DFT results

r2SCAN+rVV10 gives the (010) face of orthorhombic CsPrHgSe3 [Cmcm] a surface formation energy of 0.3 J m-2. r²SCAN predicts that a neutral missing In atom in orthorhombic BaPd2In3 [Cmcm] has a change in net spin moment caused by a single vacancy of 0.00 μ_B. r²SCAN gives the (100) surface of Gd2Pt2Cd [P4/mbm] a workfunction of 3.7 eV. r2SCANh gives tetragonal MgCd2ZnSe4 [I-4] a mean atomic volume of 26 Å³/atom. r²SCAN gives delafossite CuCoO2 [R-3m] a mean atomic volume of 10 Å³/atom. Experiment gives it a volume of 10.05 Å³/atom (diffraction). r²SCAN predicts that Cl in an interstitial position in tetragonal BaCu8P4 [I4/m] (remark: with the framework broken) has a binding energy of a single interstitial Cl atom of -1.15 eV. RPBE gives the (110) surface of AlSb [F-43m] a C adsorption energy (RPBE) of 3.82 eV. r²SCAN predicts that cubic Ta4C3N [Pm-3m] has a formation energy per atom of -0.8 eV per atom. r²SCAN predicts that hexagonal Nb3Ge2 [P63/mcm] has a formation energy per atom of -0.5 eV per atom. r2SCAN+rVV10 predicts that the (001) face of monoclinic Bi7AuGe8Te20 [Cm] has a surface formation energy of 0.1 J m-2. HSE gives SrZnO2 [Pnma] a calculated smallest direct band-gap energy Eg,dir of 3.85 eV and a bandgap calculated with spin–orbit coupling (SOC) of 3.84 eV. When SrZnO2 (Pnma) is measured, the band gap is 3.95 eV (nanostructure, optical absorption edge). r²SCAN predicts that triclinic Lu11Y12ZrO26(O2)11 [P1] (remark: the magnetic order is undecided) has a net magnetization of 0.0 μB/atom.